We ran PBE+D3(BJ) on Cd2In [#139] and found that its cell volume per atom is 24 Å3/atom.
We ran DFT (r2SCAN) on NiSn8Sb [#21] (remark: doubtful: it includes the strain energy of another functional's geometry) and found that its formation enthalpy is 0.1 eV atom⁻¹.
We ran mBJ on RbO4Cl [F-43m] (-1.2% biaxial strain in the (001) plane) (remark: doubtful) and found that its hole effective mass (harmonic mean over directions) is 5.115 m_e.
We ran MACE-MPA-0 (machine-learned potential) on Ti2PdPt [Pmm2] and found that its cell volume per atom is 16 Å3/atom.
We ran PBEsol+D3(BJ) on SnZnO2 [P4/nmm] (remark: doubtful: it includes the strain energy of another functional's geometry) and found that its formation enthalpy is -1.2 eV atom⁻¹.
When In2AlBZrO6 [R3m] is calculated with DFT-PBE, the hole effective mass (harmonic mean over directions) is 1.130 m_e.
We ran DFT-PBEsol on GeSi2N4 [Pm] and found that its cell volume per atom is 11 Å3/atom.
When In3PSb2 [#44] is calculated with revPBE+D3, the cell volume per atom is 32 Å3/atom.
When Mo2CoNiSi8 [#10] is calculated with DFT-PBE, the min. Mo–1NN distance is 2.542 Å and the longest Mo–neighbour distance in the first coordination sphere is 2.743 Å.
We ran DFT-PBE on CuInPI [#24] (+1.5% shear deformation between [010] and [001]) and found that its strain energy Es is 0.281 meV/atom and its stress in shear is 0.213 GPa.
We ran WC on Y2O3 [#167] (under biaxial strain of -0.8% in the (11-20) plane) and found that its electron effective mass m* is 0.49 m_e.
When CGeSi4 [#44] (-1.5% [100] uniaxial strain) is calculated with WC, the electronic DOS in a window of about ±0.2 eV centered on the Fermi energy is 0.085 states/eV per atom.
As measured, Mo (Im-3m) has a shear modulus of 125.6 GPa (bcc, polycrystal, 293 K), a Young's modulus of 330 GPa (bcc, 293 K), a C11 of 460 GPa (bcc) and a C12 of 176 GPa (bcc, single crystal, 298 K). When Mo [Im-3m] is calculated with DFT (r2SCAN), the electronic DOS in a window of about ±0.2 eV centered on the Fermi energy is 0.568 states/eV per atom, the mean Fermi velocity ⟨vF⟩ is 8.331 10⁵ m/s, the polycrystalline shear modulus in the Voigt-Reuss-Hill approximation is 128.5 GPa, the Hill Young's modulus EH is 333.1 GPa, the elastic stiffness constant C11 is 495.0 GPa and the elastic stiffness constant C12 is 160.4 GPa.
When TaNbTiN3 [#187] is calculated with DFT-PBE, the electronic DOS in a window of about ±0.4 eV centered on the Fermi energy is 0.361 states/eV per atom.
When CV2 [#164] (under biaxial strain of +0.75% in the (0001) plane) is calculated with GFN1-xTB (tight binding), the strain energy Es is 1.381 meV/atom and the average in-plane stress (tensile positive) is 1.925 GPa.
We ran WC on GaAl2 [#63] and found that its electronic DOS in a window of about ±0.2 eV centered on the Fermi energy is 0.394 states/eV per atom.
We ran PET-OMat-S (machine-learned potential) on Pb7S4Se3 [#160] and found that its formation enthalpy is -0.6 eV atom⁻¹.
We ran DFT-PBEsol on B2 PtAl and found that its cell volume per atom is 14 Å3/atom.
When Cu2GaBiSe4 [#82] is calculated with PET-OMat-S (machine-learned potential), the elastic stiffness constant C44 is 5.99 GPa, the Poisson's ratio (Voigt–Reuss–Hill average) is 0.415, the longitudinal sound velocity vl (polycrystalline) is 3.353 km s⁻¹, the S-wave velocity of the polycrystalline material is 1.277 km s⁻¹ and the θD from elastic constants is 146.6 K.
When a nanosheet of AsSbSeTe2 is calculated with HSE03, the electron affinity (EA) is 4.3 eV.
We ran HSE06@PBE on GeZrO4 [#11] and found that its computed lowest direct bandgap is 5.759 eV.
When GeSn3Si2N8 [C2] (+1.5% biaxial strain in the (001) plane) is calculated with SevenNet-l3i5 (machine-learned potential), the strain energy Es is 5.019 meV/atom and the average in-plane stress (tensile positive) is 4.130 GPa.
When Co2Ni3CuAl6 [#8] is calculated with PET-OMat-S (machine-learned potential), the softest optical mode frequency at q = 0 (negative if unstable) is 106.7 cm-1.
When BeHg2ZnTe4 [Pmm2] is calculated with SevenNet-0 (machine-learned potential) (remark: without LO-TO splitting), the ω_max(Γ) is 407 cm-1.
We ran DFT (r2SCAN) on tetragonal CsO2 (-3.6% biaxial strain parallel to (001), zero out-of-plane strain) and found that its electronic DOS in a window of about ±0.2 eV centered on the Fermi energy is 2.156 states/eV per atom, its mean Fermi velocity ⟨vF⟩ is 0.958 10⁵ m/s, its strain energy Es is 14.49 meV/atom and its average in-plane stress (tensile positive) is -2.811 GPa.
We ran DFT-PBE on Ti2TaCo3Ge3 [#38] and found that its formation enthalpy is -0.5 eV atom⁻¹.
Experiment gives unstrained SiC (3C, F-43m) a smallest direct gap of 6.0 eV (298 K). We ran GW (G₀W₀@LDA) on 2H-SiC (under biaxial strain of +1% in the (0001) plane) and found that its computed lowest direct bandgap is 4.815 eV.
When CrMnPGe [#8] (-3% [100] uniaxial strain) is calculated with MACE-MPA-0 (machine-learned potential) (remark: doubtful: it relaxed to a cell whose proportions differ from the given one's by over 8%), the cell volume per atom is 13 Å3/atom.
In experiments on TaP (I41md), the bulk modulus is 225 GPa (synchrotron XRD in a diamond anvil cell). When TaP [#187] is calculated with DFT (r2SCAN), the bulk elastic modulus is 211 GPa.
We ran MACE-MPA-0 (machine-learned potential) on Ca2Zn3O5 [Immm] (at 4 GPa) and found that its cell volume per atom is 12 Å3/atom.
When BiSbTe3 [#160] is calculated with DFT (LDA), the bulk elastic modulus is 42 GPa.
We ran rigid-ion Morse (force field) on Sr2TiSnO6 [#123] (remark: without LO-TO splitting) and found that its ω_max(Γ) is 790 cm-1.